Compound & Symmetry & Case & measured & Method & Remark & Result \\
\hline
WMoSeTe3 & P3m1 & - & - & PBE+D3(BJ) & - & D$_{calc}$ 8.914 g/cc; mean nearest-neighbour distance 2.660 Å; unit-cell parameter a 3.439 Å; c-axis lattice parameter 13.48 Å; mean distance between the molybdenum site and the 6 closest atoms 2.707 Å \\
MoReS2Se2 & R3m & - & - & PBE+D3(BJ) & - & D$_{calc}$ 7.700 g/cc; mean nearest-neighbour distance 2.438 Å; unit-cell parameter a 3.186 Å; c-axis lattice parameter 37.11 Å; mean distance between the molybdenum site and the 6 closest atoms 2.460 Å \\
Co1 Mn1 Ni2 & R3m & - & - & PBEsol & - & D$_{calc}$ 8.705 g/cc; mean nearest-neighbour distance 2.384 Å; unit-cell parameter a 3.965 Å; c-axis lattice parameter 19.44 Å; mean first-shell distance at the Mn site 2.531 Å \\
Cd3 S2 Se1 & P-3m1 & - & - & PBEsol & - & D$_{calc}$ 6.481 g/cc; mean nearest-neighbour distance 2.725 Å; unit-cell parameter a 3.868 Å; c-axis lattice parameter 9.497 Å; mean distance between the cadmium site and the 6 closest atoms 2.738 Å \\
Bi4SeTe5 & R-3m & - & - & rev-vdW-DF2 & - & D$_{calc}$ 7.640 g/cc; mean nearest-neighbour distance 3.100 Å; unit-cell parameter a 4.377 Å; c-axis lattice parameter 61.02 Å; mean distance between the bismuth site and the 6 closest atoms 3.134 Å \\
C3 W4 & R-3m & - & - & PBEsol & - & D$_{calc}$ 16.40 g/cc; mean nearest-neighbour distance 2.128 Å; unit-cell parameter a 3.015 Å; c-axis lattice parameter 29.76 Å; mean first-shell distance at the W site 2.154 Å \\
Ca2 Ga1 N4 Ta1 & P4mm & - & - & PBEsol & - & D$_{calc}$ 5.753 g/cc; mean nearest-neighbour distance 2.024 Å; unit-cell parameter a 3.796 Å; c-axis lattice parameter 7.749 Å; mean first-shell distance at the Ca site 2.557 Å \\
Ag1 Cl2 K1 & Cm & - & - & PBEsol & - & D$_{calc}$ 2.843 g/cc; mean nearest-neighbour distance 2.642 Å; unit-cell parameter a 7.617 Å; lattice constant b 4.399 Å; c-axis lattice parameter 7.995 Å; lattice parameter β (conventional cell) 108.2 ° \\
ordered Sc$_{0.625}$Al$_{0.375}$N & P3m1 & - & - & PBE & - & D$_{calc}$ 3.326 g/cc; mean nearest-neighbour distance 1.986 Å; unit-cell parameter a 3.404 Å; c-axis lattice parameter 20.78 Å; mean distance between the scandium site and the 4 closest atoms 2.078 Å \\
ordered GaTe$_{0.5}$Se$_{0.25}$S$_{0.25}$ & Cm & - & - & PBE+D3(BJ) & - & D$_{calc}$ 5.069 g/cc; mean nearest-neighbour distance 2.472 Å; unit-cell parameter a 16.28 Å; lattice constant b 3.901 Å; c-axis lattice parameter 6.679 Å; lattice parameter β (conventional cell) 94.85 ° \\
Bi1 In1 & R-3m & - & - & PBE & - & D$_{calc}$ 8.889 g/cc; mean nearest-neighbour distance 3.484 Å; unit-cell parameter a 3.510 Å; c-axis lattice parameter 17.01 Å; closest interatomic contact involving bismuth 3.484 Å \\
Mo1 Se6 Ta3 & R3 & - & - & PBEsol & - & D$_{calc}$ 9.346 g/cc; mean nearest-neighbour distance 2.549 Å; unit-cell parameter a 6.020 Å; c-axis lattice parameter 18.90 Å; mean distance between the selenium site and the 4 closest atoms 2.569 Å \\
CaCdZnTe3 & P3m1 & - & - & PBE & - & D$_{calc}$ 4.548 g/cc; mean nearest-neighbour distance 2.806 Å; unit-cell parameter a 4.642 Å; c-axis lattice parameter 11.75 Å; mean distance between the calcium site and the 4 closest atoms 3.025 Å \\
Pt1 Se2 Te2 W1 & P2/m & - & - & rev-vdW-DF2 & - & D$_{calc}$ 9.041 g/cc; mean nearest-neighbour distance 2.613 Å; unit-cell parameter a 5.874 Å; lattice constant b 3.567 Å; c-axis lattice parameter 6.945 Å; lattice parameter β (conventional cell) 90.68 ° \\
S1 Ta1 & Pnma & - & S1 Ta1 (phase not stated): density = 9.2 g/cm³ & PBE & - & D$_{calc}$ 11.12 g/cc; mean nearest-neighbour distance 2.513 Å; unit-cell parameter a 6.449 Å; lattice constant b 3.306 Å; c-axis lattice parameter 5.965 Å; mean distance between the tantalum site and the 6 closest atoms 2.560 Å \\
ordered YGa$_{0.5}$Al$_{0.5}$N$_{2}$ & P2/m & - & - & PBEsol & - & D$_{calc}$ 5.941 g/cc; mean nearest-neighbour distance 2.210 Å; unit-cell parameter a 5.429 Å; lattice constant b 3.233 Å; c-axis lattice parameter 5.611 Å; lattice parameter β (conventional cell) 110.3 ° \\
fluorite-type PtSn$_{2}$ & Fm-3m & -0.8% biaxial strain parallel to (001) & - & PBEsol & - & D$_{calc}$ 10.76 g/cc; mean nearest-neighbour distance 2.788 Å; minimum first-shell coordination distance d$_{min}$ of Sn 2.788 Å; longest Sn bond length in the first coordination shell 2.788 Å; strain perpendicular to the (001) plane 0.999 % \\
LiScHfZrO6 & I-4 & - & - & PBE & - & D$_{calc}$ 5.524 g/cc; mean nearest-neighbour distance 2.140 Å; unit-cell parameter a 5.525 Å; c-axis lattice parameter 8.225 Å; mean distance between the scandium site and the 4 closest atoms 2.151 Å \\
CsCl-type SiRu & Pm-3m & +1.6% biaxial strain parallel to (001) & unstrained SiRu (β, B2, Pm-3m): density = 8.5 g/cm³ & PBEsol & - & D$_{calc}$ 8.509 g/cc; mean nearest-neighbour distance 2.540 Å; minimum first-shell coordination distance d$_{min}$ of Ru 2.540 Å; longest Ru bond length in the first coordination shell 2.540 Å; strain perpendicular to the (001) plane -0.820 % \\
Au1 Ga1 Se2 & P3m1 & - & - & PBEsol & - & D$_{calc}$ 7.035 g/cc; mean nearest-neighbour distance 2.470 Å; unit-cell parameter a 4.178 Å; c-axis lattice parameter 6.630 Å; mean distance between the gallium site and the 4 closest atoms 2.540 Å \\
MnFeCo2 & I-4m2 & - & - & PBE & not the ground state & D$_{calc}$ 8.933 g/cc; mean nearest-neighbour distance 2.452 Å; unit-cell parameter a 3.468 Å; c-axis lattice parameter 7.069 Å; mean distance between the cobalt site and the 12 closest atoms 2.468 Å \\
Bi1 In1 O1 Te1 & P4/nmm & - & - & PBEsol & - & D$_{calc}$ 8.276 g/cc; mean nearest-neighbour distance 2.732 Å; unit-cell parameter a 4.053 Å; c-axis lattice parameter 11.42 Å; mean distance between the indium site and the 8 closest atoms 3.109 Å \\
Mo1 S8 W2 Zr1 & P-6m2 & - & - & rev-vdW-DF2 & - & D$_{calc}$ 5.932 g/cc; mean nearest-neighbour distance 2.455 Å; unit-cell parameter a 3.260 Å; c-axis lattice parameter 24.68 Å; mean distance between the zirconium site and the 6 closest atoms 2.515 Å \\
In1 N3 Sc2 & C2/m & C2/m atomic arrangement with 39% mixed pairs & - & PBEsol & - & D$_{calc}$ 5.851 g/cc; mean nearest-neighbour distance 2.223 Å; unit-cell parameter a 10.62 Å; lattice constant b 3.211 Å; c-axis lattice parameter 9.113 Å; lattice parameter β (conventional cell) 115.7 ° \\
Bi1 Nb1 Te4 & P-6m2 & - & - & PBE+D3(BJ) & - & D$_{calc}$ 8.038 g/cc; mean nearest-neighbour distance 2.973 Å; unit-cell parameter a 3.668 Å; c-axis lattice parameter 14.40 Å; mean distance between the niobium site and the 6 closest atoms 2.797 Å \\
Nb1 O6 Pb2 Sc1 & Pmm2 & - & - & r²SCAN & - & D$_{calc}$ 7.727 g/cc; mean nearest-neighbour distance 2.040 Å; unit-cell parameter a 4.017 Å; lattice constant b 8.087 Å; c-axis lattice parameter 4.289 Å; mean distance between the scandium site and the 5 closest atoms 2.074 Å \\
Cu4ScGa3O8 & P-3m1 & - & - & PBEsol & - & D$_{calc}$ 5.811 g/cc; mean nearest-neighbour distance 1.883 Å; unit-cell parameter a 3.033 Å; c-axis lattice parameter 22.83 Å; mean distance between the scandium site and the 6 closest atoms 2.064 Å \\
B5 In1 N6 & P-6m2 & - & - & PBE+D3(BJ) & - & D$_{calc}$ 3.108 g/cc; mean nearest-neighbour distance 1.628 Å; unit-cell parameter a 2.819 Å; c-axis lattice parameter 19.63 Å; mean distance between the indium site and the 3 closest atoms 1.628 Å \\
TaMoS2Se2 & P3m1 & - & - & PBE+D3(BJ) & - & D$_{calc}$ 7.162 g/cc; mean nearest-neighbour distance 2.477 Å; unit-cell parameter a 3.290 Å; c-axis lattice parameter 12.34 Å; mean distance between the molybdenum site and the 6 closest atoms 2.479 Å \\
antiperovskite Gd$_{3}$AlC & - & +0.5% biaxial strain parallel to (001) & - & PBE & - & D$_{calc}$ 6.989 g/cc; mean nearest-neighbour distance 2.677 Å; minimum first-shell coordination distance d$_{min}$ of C 2.464 Å; longest C bond length in the first coordination shell 2.481 Å; strain perpendicular to the (001) plane -0.212 % \\
Mn1 W1 Zn1 & Ama2 & - & - & PBE & - & D$_{calc}$ 12.64 g/cc; mean nearest-neighbour distance 2.409 Å; unit-cell parameter a 7.817 Å; lattice constant b 8.354 Å; c-axis lattice parameter 4.894 Å; mean distance between the tungsten site and the 16 closest atoms 2.864 Å \\
Bi2O2Te & I4/mmm & - & a = 3.98, c = 12.7 Å (tetragonal layered) & PBEsol & - & D$_{calc}$ 9.650 g/cc; mean nearest-neighbour distance 2.549 Å; unit-cell parameter a 3.968 Å; c-axis lattice parameter 12.62 Å; mean distance between the tellurium site and the 20 closest atoms 3.645 Å \\